DFT results

Calculations on C5 N1 Sc12 [C2/m] with r2SCAN yield a bulk modulus of 87 GPa.

With r2SCAN, we obtain for a (10-10) slab of B1 Ge3 Hf5 [P63/mcm] an adsorption energy of O by r2SCAN of -2.90 eV.

Calculations on the copper interstitial in thortveitite-type In2Si2O7 with a hydrogen-like model (on r2SCAN's band mass) (remark: a hydrogen-like estimate) yield a defect's donor level, below the conduction-band bottom of 0.07 eV.

Calculations on a (110) slab of Al1 Mg1 Pd2 [P4/mmm] with r2SCAN yield a surface energy of 1.32 J/m².

Calculations on Bi13 O20 [I23] with r2SCAN yield a volume of 16.7 Å³ per atom. Measurements on it find a volume of 16.32 Å³/atom (diffraction).

Calculations on CdAs2 [Pna21] (elements: metals) with r2SCAN+rVV10 yield an energy of the cheapest swap of two unlike atoms of 1.86 eV.

Calculations on Ra2 S4 Zr1 [I4/mmm] with HSE06 yield a computed least direct gap of 1.60 eV and a computed band gap with spin-orbit coupling of 1.52 eV.

With r2SCAN, we obtain for the (110) surface of Hf2Ni2Pd [P4/mbm] (no spin) a surface energy of 2.11 J/m².

With r2SCAN, we obtain for a neutral oxygen vacancy defect in 6H-perovskite Ba3InRu2O9 a change of the net moment by a vacancy of 0.87 μB.

With r2SCAN+rVV10, we obtain for the (110) surface of zinc-blende ZnSe [F-43m] a semilocal electron affinity of 4.07 eV and a semilocal ionisation energy of 5.94 eV. In the lab, it shows an electron affinity of 4.12 eV ((110) face, photoemission ionisation energy minus band gap) and an ionisation energy of 6.82 eV ((110) face).

With r2SCAN, we obtain for the (02-21) surface of Sr3Ga3TaSi2O14 [P321] a surface energy of 1.23 J/m².

With r2SCAN+rVV10, we obtain for Ge1 Li2 Mg1 Te4 [I-4] a volume of 31.0 Å³ per atom.

Calculations on Ag16 Cd7 Ge8 Se24 Tc1 Te8 [Cm] with r2SCAN yield a largest atomic moment of 3.24 μB, a magnetisation of 0.00 T and a lead of parallel spins over the best other order of -4 meV per magnetic atom.

With r2SCAN, we obtain for the (10-10) surface of AgAuAl2O4 [P-6m2] a surface energy of 1.05 J/m².

Calculations on Ca3 Mn1 O6 Zn1 [R-3c] with r2SCAN+rVV10 yield a largest atomic moment of 2.47 μB, a magnetisation of 0.00 T and a lead of parallel spins over the best other order of -9 meV per magnetic atom. As measured, Ca3 Mn1 O6 Zn1 (R-3c) has an ordered moment of 2.43 μB (for Mn, neutron powder diffraction).

With r2SCAN+rVV10, we obtain for Cu4 S16 Sn7 [R-3m] a mean surface energy of the equilibrium shape of 0.31 J/m², a share of the equilibrium shape on its main form of face of 67 %, a flatness of the equilibrium shape of 4.026, an elongation of the equilibrium shape of 1, a sphericity of the equilibrium shape of 0.67 and a formation energy of a 5 nm particle of -0.410 eV per atom.

With r2SCAN, we obtain for La1 Sc2 Si4 [Immm] a shear modulus of 61 GPa and a Young's modulus of 152 GPa.

Calculations on Sc6Se5 [C2/m] with r2SCAN yield a shear modulus of 38 GPa and a Young's modulus of 98 GPa.

With r2SCAN, with faces that a learned potential relaxed and DFT didn't, we obtain for Mo1 N2 Zn1 [P63mc] (face: (0 0 1)) a formation energy of a 5 nm particle, from slabs that a learned potential relaxed and DFT didn't of -0.224 eV per atom.

With r2SCAN, we obtain for As4 Ga4 Hg1 Se1 [R3m] a density of 5.97 g/cm³, an energy above competing phases of 14 meV/atom and a cohesive energy of 2.98 eV/atom.

With r2SCAN, we obtain for C5 Y4 [P2/m] (nonmagnetic calculation) a volume of 16.1 Å³ per atom.

With r2SCAN+rVV10, we obtain for a neutral tellurium vacancy defect in Pb1 Tb2 Te4 [P2/m] (μ_Te at the Te-rich limit) a formation energy of 3.26 eV.

Calculations on PbUF6 [Fm-3m] with r2SCAN+rVV10 (remark: the magnetic order is undecided) yield a net magnetic moment of 0.25 μB per atom.

Calculations on Cu2ZnSiSe4 [Pmn21] with PBEsol yield a bulk modulus of 73 GPa.

Calculations on Hf1 N4 Ti3 [Cmmm] with LDA yield a bulk modulus of 309 GPa.

With r2SCAN, we obtain for N8 Ra1 Sr1 Ta4 [P-31m] a density of 7.93 g/cm³, an energy above competing phases of -50 meV/atom and a cohesive energy of 6.59 eV/atom.

With r2SCAN, we obtain for Re3 Zr4 [P6/mmm] a net magnetic moment of 0.00 μB per atom.

With G₀W₀@r2SCAN, we obtain for K3 Sb1 Se3 [P213] a computed band gap by G0W0 of 3.95 eV.

Calculations on 1T-CrTe2 with r2SCAN+D3 yield a shear modulus of 17 GPa and a Young's modulus of 44 GPa.

With r2SCAN, we obtain for SrTa2Ir2 [I4/mmm] a shear modulus of 61 GPa and a Young's modulus of 159 GPa.

With the study of doping limits (r2SCAN, against HSE06's band edges), we obtain for Ba2 Mo1 O6 Sr1 [P21/c] a p-type doping limit above the valence-band top of 1.79 eV.

With r2SCAN, we obtain for Mo5 Nb1 [Cmmm] a volume of 16.0 Å³ per atom.